When Ti2VC3 (P-3m1) is calculated with DFT (r2SCAN), the density of states within about 0.2 eV of the Fermi energy is 0.328 states/eV per atom, the ħω_p (directional average) is 4.186 eV, the basal-plane Drude plasma energy ħω_p is 4.151 eV, the c-axis Drude plasma frequency is 4.255 eV, the orientation-averaged ρλ product is 12.88 10⁻¹⁶ Ω m² and the ρ0λ within the basal plane is 13.56 10⁻¹⁶ Ω m².
When YScZnNi (F-43m) is calculated with SCAN (remark: doubtful: it includes the strain energy of another functional's geometry), the formation energy from the elements is -0.42 eV/atom.
When Sc2RuAl (Fm-3m) is calculated with DFT (PBEsol), the volume per atom is 17.3 Å3/atom.
When Bi2Ge2O7 (C2/m) (pressurized to 12 GPa) is calculated with MACE-MPA-0 (machine-learned potential), the volume per atom is 12.7 Å3/atom.
We ran DFT (PBEsol) on MgCdSSe (P3m1) (pressurized to 1.5 GPa) and found that its computed Eg is 1.71 eV.
We ran DFT (PBEsol) on CdMg2S2O (Cm) and found that its polycrystalline P-wave velocity is 5.183 km s⁻¹, its shear sound speed (polycrystalline) is 2.369 km s⁻¹ and its Debye characteristic temperature from elastic data is 297.2 K.
When Ba2CaMoO6 (C2/m) is calculated with HISS (remark: without LO-TO splitting), the highest optical phonon frequency at Γ is 856 1/cm. In experiments on Ba2CaMoO6 (Fm-3m), the highest zone-centre phonon is 802 cm⁻¹ (powder, Raman).
We ran SCAN on SrAg5Cd (I-4m2) (lattice fixed to that of SrAg5In) and found that its computed Eg is 0.00 eV.